Simulation summary

Within DFT-PBEsol, Co4OsN4 (P-43m) (lattice fixed to that of Mg4OsN4) (remark: doubtful) is found to have a total magnetic moment per atom of 0.82 μB per atom.
Measurements on Si0.5Ge0.5 (diamond-type random alloy, Fd-3m) find a highest zone-centre phonon of 490 cm⁻¹ (film, 300 K, Raman scattering). ordered Si0.5Ge0.5 (Pmna) (under biaxial strain of -3% in the (001) plane) was studied in GFN1-xTB (tight binding) (remark: without LO-TO splitting), where its maximum zone-center phonon frequency (no LO-TO splitting) equals 462 1/cm.
Within DFT (LDA), Zr2Nb3N5 (P-6m2) is found to have a formation energy from the elements of -1.65 eV per atom.
A two-dimensional structure of CdF2 was studied in DFT-PBE, where its electron affinity equals 4.92 eV.
Experiment gives unstrained ZrGeO4 (I41/a) a volume of 10.41 Å³/atom (diffraction). ZrGeO4 (Cmmm) (+1% uniaxial strain along [100]) was studied in PET-OMAD-S (machine-learned potential), where its mean atomic volume equals 11.2 A^3/atom.
A two-dimensional structure of CdO was studied in DFT (LDA) (remark: doubtful), where its work function equals 4.84 eV.
Within vdW-DF-cx, Sc2Cl3Br3 (R3) is found to have an orientationally averaged effective hole mass (harmonic average) of 1.062 mₑ.
Within DFT-PBEsol, Ca3SiSe (Imma) (under biaxial strain of -3% in the (001) plane) is found to have a minimum optical phonon frequency ω_min at the Γ point (imaginary modes negative) of -67.71 1/cm.
GeSiO4 (Cmmm) (-3% biaxial strain in the (001) plane) was studied in PET-OMat-S+D3(BJ) (machine-learned potential), where its elastic strain energy equals 23.30 meV atom⁻¹ and its average in-plane stress (tensile positive) equals -15.11 GPa.
Within DFT-PBE, Ba3ZrNbSnO9 (Amm2) (remark: doubtful) is found to have a density of states N(E) averaged over approximately EF ± 0.4 eV of 0.216 states/eV per atom.
AgCu11Al4 (P-4m2) (under biaxial strain of +0.5% in the (001) plane) was studied in DFT-PBE, where its mean atomic volume equals 13.1 A^3/atom.
Li2ZrMoO6 (R3) (sheared by +3% between the [11-20] and [0001] axes) was studied in PET-OMat-S (machine-learned potential), where its elastic strain energy equals 1.694 meV atom⁻¹ and its stress in shear equals 1.723 GPa.
Within PBE+D3(BJ), Na2PbSiO4 (Pmmm) is found to have a density of 6.157 g cm⁻³, a mean nearest-neighbour distance of 2.070 Å, a lattice parameter along the a axis of 2.841 Å, a cell parameter along the b axis of 4.358 Å, a length of lattice vector c of 7.521 Å and a Na-site bond length averaged over the 4 nearest neighbours of 2.259 Å.
Within DFT (LDA), ZrSi3O8 (P2/m) (remark: doubtful) is found to have a static k value of 17.5.
Within DFT (LDA), Y2Sc3N5 (R-3m) (-0.5% biaxial strain in the (0001) plane) is found to have a lattice parameter along the a axis of 3.233 Å, a length of lattice vector c of 39.89 Å, a density of 5.279 g cm⁻³, a mean nearest-neighbour distance of 2.273 Å, a d_min(Y–first shell) of 2.351 Å and a largest Y–ligand distance in the first coordination shell of 2.351 Å.
NiAl2 (Fm-3m) was studied in SevenNet-0 (machine-learned potential), where its mean atomic volume equals 14.9 A^3/atom.
Si2GeN4 (P21/m) was studied in DFT-PBE (remark: doubtful), where its conduction-band effective mass equals 0.45 mₑ.
SrLuCuS3 (Cmcm) was studied in DFT-r2SCAN, where its largest Sr–ligand distance in the first coordination shell equals 3.088 Å.
Within PBE+D3(BJ), Zn2PI (P3m1) is found to have an orientationally averaged effective hole mass (harmonic average) of 0.247 mₑ.
Within DFT-PBEsol, ordered ZnS0.5Se0.5 (P3m1) (remark: without LO-TO splitting) is found to have a maximum zone-center phonon frequency (no LO-TO splitting) of 330 1/cm.
Ge7C (P3m1) (under biaxial strain of -1.6% in the (0001) plane) was studied in DFT-PBEsol, where its mean atomic volume equals 19.6 A^3/atom.
ordered Hf0.5Zr0.5S2 (P21/m) was studied in HSE06@PBE, where its computed Eg^dir equals 1.946 eV.
Ba4As3 (I-43d) was studied in PBE+D4, where its mean atomic volume equals 35.7 A^3/atom.
Within DFT-HSE06, a two-dimensional structure of MoSSe (remark: doubtful) is found to have an ionization potential of 6.40 eV.